Computed values

HSE06 gives ZrTiS4 (space group Pc) a calculated energy gap of 1.3 eV.
PBE gives an alpha-AuTi3(111) slab (space group No. 221) (thickness t = 9.3 Å) a calculated energy gap of 0.0 eV. In the lab, bulk AuTi3 (A15, Pm-3n) shows a band gap of 0 eV (a metal, no gap).
PBE predicts that a tetragonal Pb3SeSnTe3(110) slab (space group No. 123) (thickness t = 12.9 Å) has a calculated energy gap of 0.6 eV.
LDA gives a sheet of WMoO6 (space group Pm) (1 layer) a calculated energy gap of 1.1 eV.
HSEsol predicts that trigonal Al2Ga3N6Sc (space group No. 157) has a calculated energy gap of 4.0 eV.
r2SCAN predicts that tetragonal N4TiWZr2 (space group No. 123) has a calculated energy gap of 0.0 eV.
r2SCAN+SOC gives an orthorhombic GeSn(001) slab (space group No. 51) (H-terminated 12.3 Å slab) (remark: doubtful: so small a gap may close between the k-points) a calculated energy gap of 0.1 eV.
PBEsol gives a rutile GeO2(110) slab (thickness t = 9.4 Å) a calculated energy gap of 1.2 eV. Measurements on bulk GeO2 (rutile, P42/mnm) find a band gap of 4.68 eV.
LDA predicts that SrAlGeH (space group P3m1) has a calculated energy gap of 0.5 eV.
PBE predicts that a monoclinic GeN2OSi(100) slab (space group No. 4) (thickness t = 19.2 Å) has a calculated energy gap of 3.1 eV.
PBEsol gives the (110) surface of KF (space group Fm-3m) (9.4 Å film) a calculated energy gap of 4.8 eV. Measurements on bulk KF (Fm-3m) find an optical gap of 9.8 eV (lowest absorption peak).
HSE06 predicts that GeSiO4 (space group P-421m) has a calculated energy gap of 4.9 eV.
LDA predicts that an orthorhombic CN2Ta3(010) slab (space group No. 38) (thickness t = 4.6 Å) has a calculated energy gap of 0.0 eV.
AM05 gives rhombohedral Cd2SSe (space group No. 160) a calculated energy gap of 0.7 eV.
HSE06 gives a zinc-blende SZn(110) slab (space group No. 216) (thickness t = 5.7 Å) a calculated energy gap of 3.4 eV. Measurements on bulk SZn (zinc blende, F-43m) find a band gap of 3.68 eV (direct, bulk).
HSE06@PBE gives monoclinic GeN8SiSn4 (space group No. 6) a calculated energy gap of 1.9 eV.
PBE predicts that rhombohedral Al3As5GaIn (space group No. 160) has a calculated energy gap of 0.3 eV.
PBE+D3(BJ) predicts that rhombohedral Sb2SeTe2 (space group No. 166) has a calculated energy gap of 0.2 eV. In the lab, Sb2SeTe2 (alloy, R-3m) shows a band gap of 0.42 eV (98 K, FTIR).
PBEsol gives orthorhombic Ba2O6SnTi (space group No. 38) a calculated energy gap of 2.2 eV.
optB88-vdW gives a trigonal CHfN2Ti2(10-10) slab (space group No. 164) (thickness t = 10.7 Å) a calculated energy gap of 0.0 eV.
PBE predicts that ZrSi2O6 (space group C222) has a calculated energy gap of 5.1 eV.
PBE+D3(BJ) predicts that a zinc-blende AsB(110) slab (thickness t = 10.1 Å) has a calculated energy gap of 0.4 eV. Experiment gives AsB (cubic, F-43m) a band gap of 2.1 eV (single crystal, (110) face, approximate, interior of cleaved surface, p-type, possible tip-induced band bending, scanning tunnelling spectroscopy).
HSE06@PBE predicts that a sheet of GeBrI (space group P3m1) (3 layers) has a calculated energy gap of 2.3 eV.
HSE06@PBE gives a sheet of rhombohedral Hf3S5Se (space group No. 146) (3 monolayers) a calculated energy gap of 2.0 eV. When bulk Hf3S5Se (alloy, P-3m1) is measured, the band gap is 1.73 eV (300 K, optical absorption edge).